DFT results

formula	space group	case	functional	remark	average volume per atom [Å3/atom]	measured
ordered Sc0.6In0.4N	R-3m, rhombohedral	-	PET-OMat-S (machine-learned potential)	-	12.1	-
PbBrI	R3m, rhombohedral	(0001) in-plane biaxial strain of +2.4%	rev-vdW-DF2	-	39.8	-
Y2Sc2AlN5	Cm, monoclinic	uniaxially strained by -2.4% along [100]	PET-MAD-S 1.6+D3(BJ) (machine-learned potential)	-	12.0	-
Al2Te3	R-3c, rhombohedral	-	LDA	-	26.1	-
rock salt HfN	-	-	optB88-vdW	-	11.5	volume 11.53 Å³/atom (diffraction)
hexagonal ReB2	-	under 4 GPa pressure	LAK	-	9.1	ReB2 (P63/mmc) at ambient pressure: volume 9.08 Å³/atom (diffraction)
K2TaBiO6	Fm-3m, cubic	-	PBE	-	14.0	-
LaTaO4	P-4m2, tetragonal	-	SevenNet-l3i5+D3(BJ) (machine-learned potential)	doubtful	11.3	LaTaO4 (Cmc21): volume 13.70 Å³/atom (diffraction)
LiAgGeS3	P21	+2% biaxial strain in the (001) plane	PBE	-	22.3	-
NiFe	Pm-3m	-	r2SCAN	-	11.5	NiFe (P4/mmm): volume 11.49 Å³/atom (diffraction)
CuS	P4_2/mmc, tetragonal	(001) in-plane biaxial strain of +3%	PET-MAD-S 1.6 (machine-learned potential)	-	18.4	unstrained CuS (P63/mmc): volume 17.04 Å³/atom (diffraction)
InGa4AlN6	Cm	-1% biaxial strain in the (010) plane	GFN1-xTB (tight binding)	-	13.3	-
Hf4SO7	P1, triclinic	-	SevenNet-l3i5 (machine-learned potential)	-	12.2	-
BiSbS3	R3m, rhombohedral	under 8 GPa pressure	PBEsol	-	20.2	-
HfTiO2	P321	-	CHGNet 0.3.0 (machine-learned potential)	-	11.9	-
Sr2TiMoO6	I4/m, tetragonal	(110) in-plane biaxial strain of +2%	PBEsol	-	12.4	-
rock salt AgCl	-	initial space group P21/m	PBEsol	-	20.2	volume 21.33 Å³/atom (diffraction)
TiTaAl2	C2/m, monoclinic	-	LDA	-	15.6	-
orthorhombic BaCl2	Pnma	-	PBE+D3(BJ)	-	29.0	volume 29.24 Å³/atom (diffraction)
4H-SiC	-	(10-10) in-plane biaxial strain of -0.5%	PBEsol	-	10.3	unstrained SiC (R3m): volume 10.33 Å³/atom (diffraction)
Pt3Sb	I4/mmm, tetragonal	-	PET-OMAD-S (machine-learned potential)	-	16.5	-
SbSeS	C2/m, monoclinic	-	optB88-vdW	-	25.8	-
La3Mg	Pm-3m, cubic	-	PBEsol	-	31.7	-
PtNi3Ge2Si2	Pm, monoclinic	-	MACE-MPA-0 (machine-learned potential)	-	13.7	-
PbSc2HfO6	P4/mmm, tetragonal	-	PBE	-	12.8	-
PtInAl	F-43m	+2.4% biaxial strain in the (001) plane	r2SCAN	-	20.0	-
Pt3Ag2Cu7	P-4m2	-	EAM (force field)	-	13.0	-
B2 MgAg	Pm-3m, cubic	-	PW91	-	18.6	volume 18.00 Å³/atom (diffraction)
BaAl4	I4/mmm, tetragonal	-	optB88-vdW	-	24.1	-
Ni2Bi2S3Se3	R3	-	r²SCAN+rVV10	-	21.9	-
ordered W0.5Mo0.5Ru3	P-6m2, hexagonal	(11-20) in-plane biaxial strain of -4.5%	PBE	-	13.6	-
Nb6Zn7	R-3m, rhombohedral	-	LDA	-	14.7	-